DFT results

As measured, unstrained C18H10Cl2O2S2 (P-1) has a volume of 11.20 Å³/atom (130 K, diffraction). Calculations on C18H10Cl2O2S2 (No. 2) (uniaxial strain ε = -3.6% along [100]) with rVV10 yield a cell volume per atom of 11 Å^3/atom. With HISS+SOC, we obtain for V5Tl (Cmmm) a computed E_g of 0.0 eV. Calculations on Gd3NiAl3Ge2 (No. 189) with r²SCAN yield a reflectivity at 589 nm of 50.91 %, a n(589 nm) of 3.940, an extinction coefficient at 589 nm of 2.775, a n(193 nm) of 1.264 and an extinction coefficient at 193 nm of 2.209. With PBEsol, we obtain for Y5Zr3N8 (No. 166) an elastic constant C33 of 396.0 GPa, an elastic constant C44 of 162.7 GPa, a polycrystalline Poisson's ratio ν (Hill average) of 0.205, a longitudinal wave speed c_L in a polycrystal of 7.927 km/s, a transverse elastic wave velocity in the polycrystal of 4.829 km/s and a Debye characteristic temperature from elastic data of 672.5 K.